DFT results

| Compound | Symmetry | System | experiment | Functional | Calculated direct gap Eg,dir [eV] |
|---|---|---|---|---|---|
| c-boron arsenide | - | - | smallest direct gap 4.12 eV (zinc blende, 300 K, spectroscopic ellipsometry) | GW (G0W0@PBE) | 4.106 |
| Ga8P7Sb | Cm | +3% uniaxial deformation along [010] | - | HSE06@PBE | 0.976 |
| InGa7Se7S | P3m1 | [1-100]–[0001] shear strain: +2.25% | - | HSE06@PBE | 1.607 |
| Cd3Zn3Se2Te4 | P3m1 | - | - | HSE06@PBE | 0.857 |
| InAlN2 | Pmc2_1 | biaxial ε∥ = +2.4%, (001) plane | Al0.5In0.5N (alloy, wurtzite, P63mc): optical gap 2.56 eV (film, sputtered on sapphire, degenerate n-type 10^20-10^21 cm-3, Burstein-Moss shifted) | HSE06@PBE | 2.230 |
| NbCl2Br2 | Cm | pressurized to 3 GPa | - | PBE+D3(BJ) | 0.824 |
| niobium pentoxide | Pmmn | - | Nb2O5 (orthorhombic T-phase, Pbam): band gap 3.42 eV (powder, UV-vis spectroscopy) | HSE06 | 4.020 |
| Cu2PbO2 | C2/c | [001]–[010] shear strain: +3.38% | unstrained Cu2PbO2 (C2/c): band gap 1.7 eV (powder, optical measurement) | PW91 | 0.772 |